DFT results

- O8Ti3Zr in P1: B3LYP calculated minimum vertical band gap 4.412 eV
- O9Pb2SnZr3 in P-3m1, in the unit cell of Pb2SnTi3O9: r2SCAN+rVV10 calculated minimum vertical band gap 2.445 eV
- BC2P in Pmm2: PBE calculated minimum vertical band gap 0.899 eV
- cubic LaAlO3 in Pm-3m, -1% biaxial strain in the (111) plane: RPBE+D3 calculated minimum vertical band gap 3.661 eV; vs lab value: unstrained LaAlO3 (R-3c): band gap 5.6 eV (single crystal, optical measurement)
- rhombohedral BTO, (0001)-plane biaxial strain: +2.4%, cell clamped out of plane: r2SCANh calculated minimum vertical band gap 4.441 eV; vs lab value: unstrained BaTiO3 (P4mm): smallest direct gap 3.05 eV (298 K, optical absorption)
- cubic SrTiO3 in Pm-3m: WC calculated minimum vertical band gap 2.176 eV; vs lab value: smallest direct gap 3.75 eV (cubic perovskite, Γ-Γ)
- hafnia (HfO2) in P4_2/nmc, at 2 gigapascals: TPSS calculated minimum vertical band gap 4.789 eV; vs lab value: HfO2 (monoclinic, P21/c) at ambient pressure: smallest direct gap 5.61 eV (powder, 300 K, diffuse reflectance)
- FeGa3 in P42/mnm: PBEsol calculated minimum vertical band gap 0.608 eV
- Ge3N8SiSn2 in C2/m, -0.8% [100] uniaxial strain: HSE06@PBE calculated minimum vertical band gap 2.081 eV
- zinc blende boron phosphide in F-43m: GW (G0W0 from LDA) calculated minimum vertical band gap 4.313 eV; vs lab value: BP (F-43m): smallest direct gap 4.25 eV (film, photo- and electroreflectance)
- zinc pyroarsenate (Zn2As2O7) in C2/m: PBEsol calculated minimum vertical band gap 2.246 eV
- KNaTe in Pnma: WC calculated minimum vertical band gap 2.007 eV
- Al3As2InSb2 in Amm2, in the unit cell of GaAl3Sb2As2: PBEsol calculated minimum vertical band gap 0.382 eV
- Cd5S3Se2 in I-4m2: HSE06 calculated minimum vertical band gap 1.857 eV
- C3Si in R3m: HSE06@PBE calculated minimum vertical band gap 4.219 eV
- BST50 (BaSrTi2O6) in Pm, under biaxial strain of +1.2% in the (001) plane: r²SCAN calculated minimum vertical band gap 2.794 eV; vs lab value: BaSrTi2O6 (alloy, Pm-3m): smallest direct gap 3.96 eV (film, optical transmittance)